Within PW91, K5LiF6 (space group #164) is found to have an average electron effective mass of 0.56 m_0. LaMnAu2 (space group #123) was studied in GGA-PBEsol, where its a equals 3.332 Å, its cell length c equals 7.226 Å, its density ρ equals 12.17 g cm⁻³, its average nearest-neighbor distance ⟨d_NN⟩ equals 2.871 Å, its shortest bond length from Mn to its first coordination sphere equals 2.760 Å and its maximum first-shell Mn–neighbour separation r_max equals 2.760 Å. InGaAl2As3Sb (space group #4) (under an applied pressure of 6 GPa) was studied in HSE, where its computed band gap equals 1.61 eV. Measurements on SiO2 (C2/c) find a volume of 11.39 Å³/atom (diffraction). Within BKS (force field), coesite (silica) is found to have a volume per atom of 11.6 Å^3/atom.